DFT results

Crystal; Space group; Case; observed; Method; Remark; Result
TlMnAsI6; P312; neutral Mn self-interstitial (Mn_i), 27-site supercell; -; PBEsol; -; "computed widest gap in the density of states around EF 0.680 eV; computed E_LUMO − E_HOMO 0.680 eV"
V2OF4; P-1; -; -; HSE12; -; "computed widest gap in the density of states around EF 3.525 eV; computed E_LUMO − E_HOMO 3.525 eV; largest local spin magnetic moment μ_spin 1.594 μ_B"
monoclinic arsenic triselenide; P2_1/c; Te substituting for Se (TeSe) (site 1 of 3), on 1 of 24 sublattice sites; undoped As2Se3 (P21/c): band gap 1.99 eV (single crystal, 10 K, electroabsorption); LDA; doubtful: it relaxed to a cell whose proportions differ from the given one's by over 8%; "computed widest gap in the density of states around EF 0.471 eV; computed E_LUMO − E_HOMO 0.471 eV"
AgIn3As2Te2; P-4m2; Ga substituting for In (GaIn) (next to 2 As and 2 Te), on 1 of 12 sublattice sites; -; HSE06; -; "computed widest gap in the density of states around EF 0.533 eV; computed E_LUMO − E_HOMO 0.533 eV"
CdHg3S4; Pmn21; Au substituting for Cd, 1 in 4; -; HLE17; doubtful: the moment doesn't fit the electron count, so bands are partly filled on this k-mesh; "computed widest gap in the density of states around EF 0.479 eV; computed E_LUMO − E_HOMO 0.000 eV"
InGa3Sb4; Pm; neutral Sb-on-Ga antisite defect (SbGa) (site 1 of 3), 32-site supercell; undoped Ga0.75In0.25Sb (alloy, F-43m): band gap 0.5 eV (polycrystal, 300 K, electrical and optical); HSE06; -; "computed widest gap in the density of states around EF 0.219 eV; computed E_LUMO − E_HOMO 0.219 eV; total spin magnetic moment of the cell 0.000 μ_B; largest local spin magnetic moment μ_spin 0.001 μ_B"
CdZnIn4O8; C2/m; neutral O self-interstitial (O_i), 28-site supercell; -; HSE06; -; "computed widest gap in the density of states around EF 1.903 eV; computed E_LUMO − E_HOMO 1.903 eV"
Mg2ScBiO6; R3; -; -; B1WC; -; "computed widest gap in the density of states around EF 3.436 eV; computed E_LUMO − E_HOMO 3.436 eV"
BaCaMnTe3; Cmcm; As substituting for Te (6-fold site), 1 in 18; -; r²SCAN+rVV10; not the ground state; "computed widest gap in the density of states around EF 0.889 eV; computed E_LUMO − E_HOMO 0.000 eV"
KCuHfS3; Cmcm; neutral Hf-on-Cu antisite defect (HfCu), 36-site supercell; undoped KCuHfS3 (Cmcm): band gap 1.7 eV (powder, diffuse reflectance); HSE06; -; "computed widest gap in the density of states around EF 1.490 eV; computed E_LUMO − E_HOMO 0.000 eV"
Bi2SO6; C2/c; H substituting for O (site 1 of 3), 4.17% H; -; HSE06; -; "computed widest gap in the density of states around EF 2.317 eV; computed E_LUMO − E_HOMO 1.569 eV; total spin magnetic moment of the cell 1 μ_B; largest local spin magnetic moment μ_spin 0.436 μ_B"
3R-indium monoselenide; -; Mn substituting for In (MnIn) (site 2 of 2), on 1 of 14 sublattice sites; undoped InSe (rhombohedral, R3m): band gap 1.32 eV (indirect); HSE06+D3(BJ); doubtful: the moment doesn't fit the electron count, so bands are partly filled on this k-mesh; "computed widest gap in the density of states around EF 0.493 eV; computed E_LUMO − E_HOMO 0.000 eV; total spin magnetic moment of the cell 4.25 μ_B; largest local spin magnetic moment μ_spin 4.380 μ_B"
Cs2PdHgCl6; I4/mmm; -; -; RS-DDH; -; "computed widest gap in the density of states around EF 3.065 eV; computed E_LUMO − E_HOMO 3.065 eV"
SrPb3Ti4O12; Amm2; neutral O interstitial, 40-atom cell; -; r²SCAN0; -; "computed widest gap in the density of states around EF 4.120 eV; computed E_LUMO − E_HOMO 4.120 eV"
CdBiS2Cl; C2/m; neutral Bi monovacancy (VBi), 30-site supercell; -; LDA; doubtful: the moment doesn't fit the electron count, so bands are partly filled on this k-mesh; "computed widest gap in the density of states around EF 1.314 eV; computed E_LUMO − E_HOMO 0.000 eV"
ZrSn3S7Se; P3m1; neutral Sn monovacancy (VSn) (site 2 of 3), 36-site supercell; -; DD-RSH-CAM; doubtful; computed widest gap in the density of states around EF 0.800 eV
CsHg2InSe4; I222; Au substituting for Hg (AuHg), on 1 of 8 sublattice sites; -; DD-RSH-CAM; -; "computed widest gap in the density of states around EF 1.851 eV; total spin magnetic moment of the cell 1 μ_B; largest local spin magnetic moment μ_spin 0.236 μ_B"
Cu2HfBr6; R-3; -; -; r²SCAN+D3(BJ); -; "computed widest gap in the density of states around EF 1.774 eV; computed E_LUMO − E_HOMO 1.774 eV"
kusachiite (copper bismuth oxide); -; Mo substituting for Bi (MoBi), on 1 of 8 sublattice sites; Bi2CuO4 (P4/ncc): band gap 1.8 eV (p-type); HSE06; "not the ground state; doubtful"; "computed widest gap in the density of states around EF 0.866 eV; computed E_LUMO − E_HOMO 0.125 eV; total spin magnetic moment of the cell 1 μ_B; largest local spin magnetic moment μ_spin 0.594 μ_B"
SrSnO3 (strontium stannate); Imma; Ag substituting for Sn (AgSn), 25% Ag-doped; undoped SrSnO3 (Pnma): optical gap 4.1 eV (roughly, an indirect gap, at an unstated temperature); r²SCAN+rVV10; -; "computed widest gap in the density of states around EF 1.181 eV; computed E_LUMO − E_HOMO 0.000 eV"
elpasolite Cs2NaBiF6; Fm-3m; neutral F vacancy, 30-atom cell; -; r2SCAN; -; "computed widest gap in the density of states around EF 2.599 eV; computed E_LUMO − E_HOMO 0.746 eV"
LiTlSSe; C2; -; -; DD-RSH-CAM; -; "computed widest gap in the density of states around EF 2.240 eV; computed E_LUMO − E_HOMO 2.240 eV"
beta-Sr2SiO4; P21/c; Hf substituting for Sr (8-fold site), 1 in 8; -; BLYP; -; "computed widest gap in the density of states around EF 4.167 eV; computed E_LUMO − E_HOMO 0.089 eV"
Cd5Zn2Se2Te5; R3m; -; -; PBEsol; -; "computed widest gap in the density of states around EF 0.230 eV; computed E_LUMO − E_HOMO 0.230 eV"
Zn7S5SeTe; R3m; -; -; HSE06; -; "computed widest gap in the density of states around EF 1.202 eV; computed E_LUMO − E_HOMO 1.202 eV"
chalcopyrite copper indium diselenide; I-42d; -; band gap 1.04 eV (chalcopyrite); r²SCANh; -; "computed widest gap in the density of states around EF 0.698 eV; computed E_LUMO − E_HOMO 0.698 eV"
Ca4IrO6; R-3c; -; ordered moment 0.42 μB (for Ir, taking the moments' arrangement from a calculation, at 4 K, by neutron diffraction, on a powder); N12-SX; -; "computed widest gap in the density of states around EF 2.861 eV; computed E_LUMO − E_HOMO 0.958 eV; largest local spin magnetic moment μ_spin 0.704 μ_B"
hawleyite (cadmium sulfide); -; Sc substituting for Cd (ScCd), on 1 of 16 sublattice sites; undoped CdS (sphalerite, F-43m): band gap 2.4 eV; r2SCAN; -; "computed widest gap in the density of states around EF 1.709 eV; computed E_LUMO − E_HOMO 0.000 eV"
chalcopyrite copper aluminum disulfide; -; Sn substituting for Cu (SnCu), on 1 of 10 sublattice sites; undoped CuAlS2 (I-42d): band gap 3.5 eV (optical absorption and thermoreflectance); CAM-B3LYP; doubtful; "computed widest gap in the density of states around EF 2.992 eV; computed E_LUMO − E_HOMO 2.992 eV"
Ba2TlNbO6; R-3; neutral Ba monovacancy (VBa), 40-site supercell; -; r2SCAN; -; "computed widest gap in the density of states around EF 2.662 eV; computed E_LUMO − E_HOMO 0.000 eV"
cubic scandium oxide; -; Si substituting for O (SiO), on 1 of 24 sublattice sites; undoped Sc2O3 (Ia-3): band gap 6.0 eV (approximate); r²SCAN+D3(BJ)-ATM; -; "computed widest gap in the density of states around EF 2.150 eV; computed E_LUMO − E_HOMO 1.618 eV"
β-B3Si; -; substitutional copper on the boron site (site 1 of 4), sublattice concentration 1/48; undoped B3Si (Imma): band gap 2.0 eV (diffuse reflectance); r²SCANh; -; "computed widest gap in the density of states around EF 0.852 eV; computed E_LUMO − E_HOMO 0.852 eV"